DFT-r2SCAN run on Mo2Nb2CN3 (P3m1, no. 156), uniaxially strained by +2.4% along [0001] finished: DOS within ~0.2 eV of E_F = 0.334 states/eV per atom, elastic strain energy = 10.38 meV/atom, σ (uniaxial, tension positive) = 13.49 GPa
B1WC run on GaNaTe2 (P-4m2, no. 115), at the lattice parameters of AgGaTe2 finished: strong-absorption edge at α = 10 × 10⁴ cm⁻¹ = 2.697 eV, spectral reflectance at 589 nm = 22.52 %, index of refraction at 589 nm = 2.785, extinction coefficient at 589 nm = 0.226, index of refraction at 193 nm = 2.528, extinction coefficient at 193 nm = 2.036
OFR2 run on AlGeTaO6 (P4_2nm, no. 102) finished: orientationally averaged effective hole mass (harmonic average) = 1.650 mₑ
LDA (VWN) run on V2Se (P4/nmm, no. 129) finished: DOS within ~0.2 eV of E_F = 0.825 states/eV per atom
DFT (LDA) run on AgMg2F5 (Cmcm, no. 63) finished: ΔH_f = -2.93 eV per atom
PET-OMat-S (machine-learned potential) run on Cu2ZnGeS4 (Ama2), +0.75% biaxial strain in the (100) plane finished: volume = 19.6 Å³/atom
DFT-r2SCAN run on MnZnSnAgSe4 (C2, no. 5), all spins aligned parallel finished: volume = 26.7 Å³/atom
DFT-r2SCAN run on Hf4Ba5O13 (I4/mmm, no. 139), uniaxially strained by -1% along [001] finished: CBM effective mass = 0.51 mₑ
DFT-PBEsol run on Mg4CoCu3 (P4/mmm) finished: S-wave velocity of the polycrystalline material = 2.911 km/s, Debye temperature from elastic wave velocities = 394.7 K
DFT-r2SCAN run on Mo5Nb2 (R-3m, no. 166) finished: volume = 16.3 Å³/atom
PET-OMat-S (machine-learned potential) run on LaPtCuIn2 (P4/nmm) finished: volume = 22.6 Å³/atom
DFT (LDA) run on Pb2Ru (P4/mmm, no. 123) finished: volume = 22.5 Å³/atom
DFT-r2SCAN run on TiMo3W2PtCu (Pm) finished: DOS within ~0.2 eV of E_F = 0.968 states/eV per atom
DFT-r2SCAN run on In2Y6N (Fm-3m, no. 225) (remark: without LO-TO splitting) finished: highest phonon wavenumber at q = 0 (without LO–TO splitting) = 379 1/cm
MS-PBEl run on AlPd3Mn2 (P4mm, no. 99), ferromagnetic (110) sheets with alternating magnetization (remark: doubtful: it includes the strain energy of another functional's geometry) finished: energy difference ΔE with respect to the ferromagnetically initialised state = 42.22 meV per Mn atom
DFT-r2SCAN run on Co6Cu2FeNi (Amm2) finished: ΔH_f = 0.04 eV per atom
r2SCAN+D3(BJ) run on C28H20N2O4 (C2/c, no. 15), P = 3 GPa finished: a-axis length = 22.57 Å, length of lattice vector c = 15.47 Å, crystallographic density D_x = 1.688 g cm⁻³, mean nearest-neighbor separation = 1.156 Å, smallest first-neighbour distance of nitrogen = 1.376 Å, d_max from N to its first coordination shell = 1.445 Å [measured: C28H20N2O4 (C2/c): a = 23.385, b = 5.364, c = 17.487 Å (single crystal, 123 K, single-crystal X-ray diffraction, on the paper's own axes)]
DFT-PBEsol run on Co3Cr2 (I4/mmm, no. 139), P = 10 GPa finished: DOS within ~0.2 eV of E_F = 1.129 states/eV per atom
vdW-DF2 run on acetonitrile (C2H3N) (P2_1/c, no. 14) finished: CBM effective mass = 2.53 mₑ
LDA+U run on CrAsSe (Pca21), spins up-down-up-down finished: magnetic moment per atom = 0.00 μB per atom
DFT-PBEsol run on Cu (Fm-3m) finished: crystallographic density D_x = 9.295 g cm⁻³, mean nearest-neighbor separation = 2.523 Å, a-axis length = 3.568 Å, mean bond length between the Cu site and its 12 nearest neighbours = 2.523 Å [measured: density 8.9 g/cm³ (fcc), a = 3.62 Å (fcc, 300 K)]
DFT (LDA) run on orthorhombic KCNS, uniaxially strained by +2% along [100] (remark: doubtful) finished: orientationally averaged effective hole mass (harmonic average) = 1.335 mₑ
DFT-r2SCAN run on Ni2Mn (C2/m, no. 12), uniaxially strained by +0.75% along [010] finished: magnetic moment per atom = 0.00 μB per atom
WC run on wurtzite-derived zinc silicon nitride finished: orientationally averaged effective hole mass (harmonic average) = 1.198 mₑ
r2SCAN+rVV10 run on VTiHf4 (Amm2, no. 38) finished: DOS within ~0.2 eV of E_F = 1.115 states/eV per atom, spin polarisation in the vicinity of the Fermi level = -13.29 %, maximum local spin moment = 2.102 μB
DFT-HSE06 run on Al4NiAgRu2 (P4mm, no. 99) finished: ΔH_f = -0.66 eV per atom
DFT-HSE06 run on Al4TlRh5 (P4/mmm, no. 123) finished: DOS within ~0.2 eV of E_F = 0.216 states/eV per atom
DFT-r2SCAN run on Fe6AlGaB (P-6), spins ferromagnetic finished: ΔH_f = -0.15 eV per atom
optB86b-vdW run on Sn2Co4Ru3 (P-3m1, no. 164) (remark: not the ground state) finished: calculated band gap E_g = 0.00 eV
DFT (LDA) run on AgLuCa2Te4 (P2/m, no. 10) (remark: doubtful: it includes the strain energy of another functional's geometry) finished: ΔH_f = -1.15 eV per atom
r2SCAN-L run on LaTaP2 (R-3m) finished: DOS within ~0.2 eV of E_F = 0.390 states/eV per atom, mean Fermi velocity ⟨v_F⟩ = 4.255 10⁵ m/s
DFT-HSE06 run on CoUP2 (P4/nmm, no. 129), uniaxially strained by +1% along [001] (remark: doubtful) finished: elastic strain energy = 0.834 meV/atom, σ (uniaxial, tension positive) = 1.782 GPa